First-principles data

Ga2TeSe (space group R3m), -1% biaxial strain in the (0001) plane
functional: PBE+D3(BJ)
out-of-plane strain normal to (0001): 0.722 %

rhombohedral perovskite BiAlO3, under biaxial strain of +1% in the (0001) plane
functional: PBEsol
lattice parameter a: 5.413 angstrom
lattice parameter c: 13.17 angstrom
mass density: 8.463 g/cm3
average distance from each atom to its closest neighbor: 1.986 angstrom
shortest bond length from O to its first coordination sphere: 1.894 angstrom
longest O bond length in the first coordination shell: 1.972 angstrom
experiment: unstrained BiAlO3 (R3c): a = 5.375, c = 13.391 Å (powder); unstrained BiAlO3 (perovskite, R3c): density = 8.201 g/cm³ (from unit-cell volume)

Ga2CS (space group P3m1)
functional: rSCAN
hole effective mass mh* harmonically averaged over directions: 0.342 mₑ

In4Al2N5P (space group Cm), +3.6% (001) biaxial strain, out-of-plane dimension fixed
functional: r2SCAN+rVV10
calculated E_gap: 0.00 eV

hcp Ta (space group P63/mmc)
functional: PBEsol+SOC
D(E) averaged from about 0.2 eV below to about 0.2 eV above EF: 1.327 states/eV per atom

Pd2GeSi (space group Pmn2_1)
functional: PBE
average volume per atom: 16.0 Å3/atom

WSTe (space group P-3m1)
functional: LDA
average volume per atom: 20.4 Å3/atom

MnAl (space group Pm-3m), sheared by +3% between the [110] and [001] axes
functional: PBEsol
calculated E_gap: 0.00 eV